Computed values

AgAl3 [P-3m1] by GGA-PBEsol → average volume per atom 16.3 Å3/atom
alpha-magnesium, at 2 GPa by GGA-PBEsol → average volume per atom 21.4 Å3/atom [measured: Mg (P63/mmc) at ambient pressure: volume 23.24 Å³/atom (diffraction)]
CdHg3S4 [Cm] by PET-OMAD-S (machine-learned potential) → average volume per atom 25.2 Å3/atom
antifluorite Mg2Sn [Fm-3m], at 0.5 GPa by GGA-PBEsol → average volume per atom 25.3 Å3/atom [measured: Mg2Sn (Fm-3m) at ambient pressure: volume 25.73 Å³/atom (diffraction)]